Simulation summary

DFT (PBEsol) predicts that a 2D sheet of S4 V1 W1 has a lattice constant a of 3.143 Å, a lattice constant b of 5.456 Å, a mean distance to the nearest neighbour of 2.348 Å, a height between the outermost atoms of 3.043 Å, a shortest distance from W to its first shell of neighbours of 2.376 Å and a longest distance from W to its first shell of neighbours of 2.390 Å. DFT-LDA predicts that B2 ruthenium aluminide has a density of states within about 0.2 eV of the Fermi level of 0.808 states/eV per atom and a mean Fermi velocity of 5.497 10⁵ m/s. DFT (PBEsol) gives PbSi3Ge4 (P3m1) (-3% biaxial strain in the (0001) plane) a volume of 22.5 Å³/atom. DFT (PBE) gives Cd2HgTe3 (P3m1) a volume of 36.1 Å³/atom. PW91 gives Hg2 S1 Te1 (P3m1) a volume of 31.8 Å³/atom. DFT (PBE) gives S1 Te2 Zr3 (R32) (under biaxial strain of -0.8% in the (0001) plane) (remark: without LO-TO splitting) a top optical phonon of 252 cm-1. GLLB-SC predicts that dreyerite (bismuth vanadate) ([110] axis strained uniaxially by +2.4%) has a calculated band gap of 3.92 eV. PBEsol+D3(BJ) gives 2H-gallium phosphide a lowest optical phonon at the zone centre (negative if imaginary) of 69.31 cm⁻¹. DFT-LDA gives WPb2 (P6222) (at 1.5 GPa) a density of states within about 0.2 eV of the Fermi level of 0.691 states/eV per atom. DFT (PBEsol) predicts that Ni1 Ru3 (Pmmm) (under 2.5 GPa pressure) has a longest distance from Ru to its first shell of neighbours of 2.664 Å and a change in volume of -0.775 %. PET-MAD-S 1.6 (machine-learned potential) predicts that Ag1 Cu1 Sn2 (Pmm2) (remark: without LO-TO splitting) has a top optical phonon of 193 cm-1. DFT (PBEsol) gives chalcopyrite copper indium diselenide (I4̄2d) (+1.5% biaxial strain in (001), no Poisson relaxation) (remark: without LO-TO splitting) a top optical phonon of 199 cm-1. Experimentally, unstrained CuInSe2 (I-42d) has a highest zone-centre phonon of 212 cm⁻¹ (unpolarised far-infrared reflectivity). DFT (PBE) predicts that Ga1 Mn1 (Pm3̄m) (remark: not the ground state) has a net moment of 0.00 μB/atom. r2SCAN+D3(BJ) gives B5 Ga1 N3 P3 (Amm2) an energy of formation of 0.02 eV/atom. DFT (PBEsol) gives CsSb4F13 (I-4) an elastic constant C13 of 14.92 GPa, an elastic constant C33 of 39.57 GPa, an elastic constant C44 of 10.03 GPa, a Poisson's ratio (Hill average) of 0.315, a longitudinal speed of sound in a polycrystal of 2.511 km/s and a transverse speed of sound in a polycrystal of 1.304 km/s. PBE0 predicts that ScAlN2 (P4/mmm) (on the lattice of ScGaN2) has a calculated band gap of 2.69 eV. optB86b-vdW gives As2 Ge2 Te5 (P3̄m1) ([112̄0] axis strained uniaxially by +1%) a calculated smallest direct gap of 0.375 eV. SCAN predicts that YFeO3 (P63/mmc) (remark: not the ground state) has a largest spin moment on one atom of 4.135 μB. Vashishta (force field) gives 2H-SiC (P63mc) (-1.5% biaxial strain in the (0001) plane) an energy relative to the unstrained cell of 6.775 meV/atom and a mean in-plane stress, positive in tension of -7.299 GPa. DFT (PBEsol) predicts that KBSi2O6 (P212121) (at 1.5 GPa) has a mean electron mass of 0.52 m_e. RPBE predicts that Al2 O6 Pb1 Ti1 (I4̄2m) (remark: doubtful) has a hole mass (harmonic mean over directions) of 1.189 m_e. rVV10 predicts that Pb2ZnF6 (I4/mmm) (at 5 GPa) has a lattice constant a of 3.979 Å, a lattice constant c of 15.23 Å, a density of 8.179 g/cm³, a mean distance to the nearest neighbour of 2.209 Å, a shortest distance from Zn to its first shell of neighbours of 1.989 Å and a longest distance from Zn to its first shell of neighbours of 1.995 Å. r2SCAN+D3(BJ) predicts that Ga4Sb3P (P-43m) has an energy of formation of -0.23 eV/atom. DFT (PBE) gives Hf1 O6 Ru1 Sr2 (I4/m) an energy of formation of -2.62 eV/atom.